RuPdB2 in P-6m2, No. 187 / PBE / volume 10.6 A^3/atom
Dy2O2Te in I4/mmm / r2SCAN / volume 19.0 A^3/atom [experiment: volume = 19.09 Å³/atom (diffraction)]
KMgH2F in P4/mmm, No. 123 / r²SCAN+rVV10 / volume 12.5 A^3/atom
NbNi4Ga4 in P6_3/mmc, No. 194 / r2SCAN / volume 13.6 A^3/atom
PtHf2Se4S2 in P3m1, No. 156 / r²SCAN+D4 / volume 23.6 A^3/atom
ordered VGa0.5Al2.5 in P-4m2, No. 115 / r2SCAN / volume 14.4 A^3/atom
Sn2SeI2 in R-3m, No. 166 / rev-vdW-DF2 / volume 35.0 A^3/atom
CsTlO2 in C2/c, No. 15 / r2SCAN / volume 23.6 A^3/atom